At the DFT-r2SCAN level, YCuMgSe3 (P21/m) shows a m_pol (holes) of 1.6 mₑ.
At the r²SCAN with HSE06 band edges level, Fe on Rh's site in Sr3InRhO6 (R-3c) shows an ε(-/0) − E_v of 2.72 eV and an E_c − ε(-/0) of 0.60 eV.
At the DFT-HSE06 level, bismuth manganese oxide (BiMnO3) (No. 15) shows a net magnetization of 0.80 Bohr magnetons per atom. In experiments on it, the saturation moment per atom is 0.784 μB (monoclinic distorted perovskite, magnetization).
At the DFT-r2SCAN level, intermetallic PdAu2Bi (No. 123) shows an Au quadrupolar coupling constant C_Q (absolute value) of 195 MHz and an Au NQR frequency ν_NQR (highest line) of 97.4 MHz.
At the r²SCAN + spin-orbit coupling level, GdZnPO (No. 166) shows a MAE density of 0.067 MJ/m³ and an E_MCA of 0.028 meV per magnetic atom.
At the r²SCAN + spin-orbit coupling level, MnNi4Sn (C2/m) shows a MAE density of 0.26 MJ/m³ and an E_MCA of 0.12 meV per magnetic atom.
At the r²SCAN+rVV10 level, Cr2S2BrCl (No. 25) shows a D_sw of 43 meV Å² and an exchange stiffness coefficient of 0.82 pJ/m.
According to r²SCAN + spin-orbit coupling, vanadium manganese silicide (VMn5Si2) (No. 166) has a MAE density of -0.049 MJ/m³ and an E_MCA of -0.0045 meV per magnetic atom.
According to r²SCAN + spin-orbit coupling, intermetallic Ni9CuZn2 (No. 123) has a MAE density of 0.38 MJ/m³, an E_MCA of 0.035 meV per magnetic atom, a μ₀H_a of 2.4 T, a hardness parameter κ of 1.72 and a theoretical maximum energy product of 33 kJ/m³.
At the r²SCAN + spin-orbit coupling level, intermetallic Hf2Co2In (No. 71) shows a m_orb(Hf) for M ∥ b of -0.019 μ_B, a local orbital moment on Hf for spin quantisation along the c axis of -0.017 μ_B, a local orbital moment on Co for spin quantisation along the c axis of 0.069 μ_B and a local orbital moment on In for spin quantisation along the c axis of 0.003 μ_B.
According to r²SCAN + spin-orbit coupling, intermetallic VRh4Zn2Sn (No. 123) has a local orbital moment on V for spin quantisation along the c axis of -0.004 μ_B and a V orbital moment for magnetization along the a axis of -0.002 μ_B.
At the r²SCAN+rVV10 level, RbHgSbSe3 (No. 14) shows a Hg quadrupolar coupling constant C_Q (absolute value) of 143 MHz and a Hg NQR frequency ν_NQR (highest line) of 74.4 MHz.
At the DFT-r2SCAN level, CaAl2O4 (P21) (remark: signs depend on the cell's orientation) shows a second-order NLO tensor element d23 of 0.15 pm/V, a second-order NLO tensor element d22 of 0.13 pm/V, a second-order NLO tensor element d16 of -0.03 pm/V and a second-order NLO tensor element d14 of 0.03 pm/V.
According to G0W0 from PBE, kesterite Cu2ZnGeS4 (No. 82) (r2SCAN-optimized structure) has a calculated E_g of 1.78 eV. In experiments on it, the band gap is 2.07 eV (300 K, optical transmission).
At the DFT-r2SCAN level, intermetallic La2Mg4RhPt (No. 38) shows an EFG tensor eigenvalue V_zz for Pt of 29.6 ×10²¹ V/m² and a quadrupole asymmetry parameter for platinum of 0.60.
At the r²SCAN + spin-orbit coupling level, intermetallic RhPt3Cu (No. 11) shows a MAE density of 6.07 MJ/m³, an E_MCA of 2.7 meV per magnetic atom, a μ₀H_a of 62 T, a hardness parameter κ of 11.23 and a theoretical maximum energy product of 12 kJ/m³.
According to r²SCAN + spin-orbit coupling, LaGdO2I2 (No. 99) has a local orbital moment on Gd for spin quantisation along the c axis of 0.019 μ_B and a Gd orbital moment for magnetization along the a axis of 0.016 μ_B.
At the r²SCAN+rVV10 with HSE06 band edges level, a native In interstitial (In_i) in indium aluminum arsenide (In7AlAs8) (No. 216) (in the growth environment that most promotes this defect) (remark: further charges may be stable) shows an E_form (E_F at midgap) of 1.80 eV.
According to r²SCAN with HSE06 band edges, Ba on the In site (BaIn) in Ba2InO3F (No. 129) (in the growth environment that most promotes this defect) (remark: further charges may be stable) has a charge-state 0 formation energy (E_F at the VB maximum) of 2.40 eV and a charge-state -1 formation energy (E_F at the VB maximum) of 3.39 eV.
According to r²SCAN + spin-orbit coupling, holes in anti-Ruddlesden–Popper Ba4As2O (I4/mmm) (remark: The undoped crystal's own electrons and holes change the coefficient by 10 μV/K or more up to 10¹⁸ per cm³ at 900 K, and the second set's often at heavier doping and lower temperature too. Those values hang on the gap, and on giving electrons and holes the same relaxation time. r2SCAN usually makes a gap too narrow. HSE06 gives these bands a gap of 1.13 eV) has a (S²σ/τ)_max at T = 300 K subject to abs(S) ≥ 100 μV/K of 4.0 ×10¹⁰ W/(m K² s).
According to r²SCAN + spin-orbit coupling, intermetallic MoFeIr6 (No. 123) has a Mo orbital moment for magnetization along the a axis of 0.015 μ_B and a local orbital moment on Fe for spin quantisation along the c axis of 0.091 μ_B.
At the r²SCAN+rVV10 with HSE06 band edges level, Ba on Cs's site in anti-CdCl2-type Cs2O (R-3m) (remark: further charges may be stable) shows an E_c − ε(0/+) of 0.18 eV.
At the r²SCAN + spin-orbit coupling level, SnAs4Se7 (No. 164) (remark: The undoped crystal's own electrons and holes change the coefficient by 10 μV/K or more up to 10¹⁸ per cm³ at 300 K, up to 10¹⁹ at 600 K and up to 10²⁰ at 900 K, and the second set's often at heavier doping and lower temperature too. Those values, of which some even have their sign reversed, hang on the gap, and on giving electrons and holes the same relaxation time. r2SCAN usually makes a gap too narrow. HSE06 gives these bands a gap of 0.42 eV) shows an intrinsic electrical conductivity in the c direction divided by the relaxation time at 300 K of 0.0013 ×10¹⁸ per Ω m s, an intrinsic electrical conductivity in the c direction divided by the relaxation time at 600 K of 0.067 ×10¹⁸ per Ω m s and an intrinsic electrical conductivity in the c direction divided by the relaxation time at 900 K of 0.34 ×10¹⁸ per Ω m s.
At the r²SCAN+rVV10 with HSE06 band edges level, Ge on the Hg site (GeHg) in Hg2GeO4 (No. 70) (remark: further charges may be stable) shows an ε(0/+) − E_v of 2.24 eV.